compound	space group	case	measured	method	calculated bandgap energy [eV]
WCuAl4	Cmme	(110) surface, 6.7 Å film	-	GGA-PBEsol	0.0
GeBi2Te4	R-3m	-	band gap 0.2 eV (0 K)	r2SCAN+rVV10	0.9
TiNbS4	Cmmm	(010) surface, 8.4 Å film	-	GGA-PBEsol	0.0
aluminum arsenide	-	-	band gap 2.2 eV (0 K)	GGA-PBEsol	1.3
Ca$_{10}$ZnCdO$_{12}$	C2/m	-	-	HSE06@PBE	4.7
HfNb$_2$MnP$_2$	Pmn2$_1$	-	-	RPBE	0.0
MgSb2O6	P42/mnm	(100) surface, 4.7 Å film	bulk MgSb2O6 (P42/mnm): optical gap 4.3 eV (powder, optical)	GGA-PBE	1.9
Ba$_3$HfTi$_2$O$_9$	P$\bar{3}$m1	-	-	HSEsol	3.5